crystal  space group  case  method  remark  result  expt.
theta-Al2O3  C2/m  (001) surface, 10.9 Å film  PBE+D3  doubtful: it includes the strain energy of another functional's geometry  E_surf 1.83 J/m^2  Al2O3 (phase not stated): mean surface energy = 0.905 J/m² (polycrystal)
pyrite-type MgTe2  Pa-3  -  PBE  -  cell volume per atom 29.9 A^3/atom  volume = 28.89 Å³/atom (diffraction)
PbSiCTe  -  V_Pb^{0} in a sheet, periodic cell with 36 atoms  PBEsol  doubtful  workfunction 3.96 eV  -
Ni2AsBi  P-6m2  (11-20) surface, film thickness 7.6 Å  PBEsol  -  E_surf 0.93 J/m^2  -
BN  Fmm2  free-standing 2D crystal, 5-layer slab  revPBE  -  VBM depth below vacuum 5.76 eV  -
CoCuSi4  R-3m  -  PBEsol  -  formation energy -0.24 eV atom⁻¹  -
Zn3Al5  P2/m  Mg_Zn (next to 8 Al and 4 Zn), 1/12 substitution  r2SCAN  doubtful  ΔE_sub -0.05 eV  -
In3P2Sb  P3m1  Te_Sb, 1/4 substitution  RPBE  doubtful: it includes the strain energy of another functional's geometry  ΔE_sub -0.27 eV  -